First-principles data

Compound	Symmetry	System	lab value	Theory	Volume [Å³ per atom]
Y2Zr5O13	P1	-	-	r2SCAN	12.0
AlIrO3	R3m	-	-	r2SCAN	10.0
rhombohedral ScNbFe3Ni	R3m	-	-	revTPSS	13.0
monoclinic TaNb2Te5	C2/m	-	-	r2SCAN+rVV10	25.9
monoclinic PtVO2	C2/m	-	-	r2SCAN+U	12.1
tetragonal MnCuBi	P4/nmm	-	-	r2SCAN	19.6
cubic Ca21Bi8Br18	Fm-3m	-	-	r2SCAN	35.1
monoclinic In2NbO3	P21	-	-	r2SCAN	16.6
CoSnNbO6	P-31c	-	-	r2SCAN+U+rVV10	10.5
monoclinic LaYCrO6	C2	-	-	r2SCAN	13.3
tetragonal La2NbO4	I4/m	-	-	r2SCAN	16.9
hexagonal Sr2SnWO6	P63/mcm	-	-	r2SCAN	19.5
trigonal ScAlP2	P3m1	-	-	r2SCAN+rVV10	19.6
DyYbHf	P312	-	-	r2SCAN	29.8
orthorhombic K2LiSb3O9	Pnn2	-	-	HSE06	14.2
monoclinic CuCoF8	C2/c	-	-	r2SCAN	11.8
orthorhombic Ac2O2Se	Pnma	-	-	r2SCAN+rVV10	22.3
B-vanadia	C2/c	-	V2O5 (Pmmn): volume = 12.65 Å³/atom (diffraction)	r2SCAN	10.2
trigonal Ga2TiS5	P3m1	-	-	r2SCAN+rVV10	19.9
rhombohedral NiIn2O5	R-3	-	-	r2SCAN+U	11.5
MnP-type palladium monogermanide	Pnma	spin-restricted	PdGe (Pnma): volume = 15.75 Å³/atom (diffraction)	r2SCAN	16.1
monoclinic ordered FeGa1.5Al2.5	Cm	-	-	r2SCAN	14.9
Al2RuO6	P321	-	-	r2SCAN	9.5
rhombohedral Bi2Sb2Po2Te	R-3m	-	-	r2SCAN	35.5
triclinic Li2(B2H7)(BH4)	P1	-	-	r2SCAN	8.2
AgNiFe4F15	P21/m	-	-	r2SCAN+U	13.2
Cu2MnHfS4	Pmc21	-	-	r2SCAN+rVV10	18.0
orthorhombic MnFe6In4AlO18	Amm2	-	-	r2SCAN+U+rVV10	11.2
tetragonal Nd2Zr3N3	P4/mmm	-	-	r2SCAN	18.1
SrNb2O5	P2/m	-	-	r2SCAN+rVV10	13.1
Nb10V14InSn7H2	Cmmm	-	-	r2SCAN	16.3
GeSbBr8	P-1	-	-	r2SCAN+rVV10	34.3